Computed values

cristobalite O2Si in P4_12_12; DFT-PBEsol; heat of formation: -2.8 eV atom⁻¹; vs measured: formation enthalpy -908.3 kJ/mol (298 K)
FeB-type SiTi(001), d_slab = 9.9 Å; DFT-PBEsol; γ_surf: 2.7 J/m²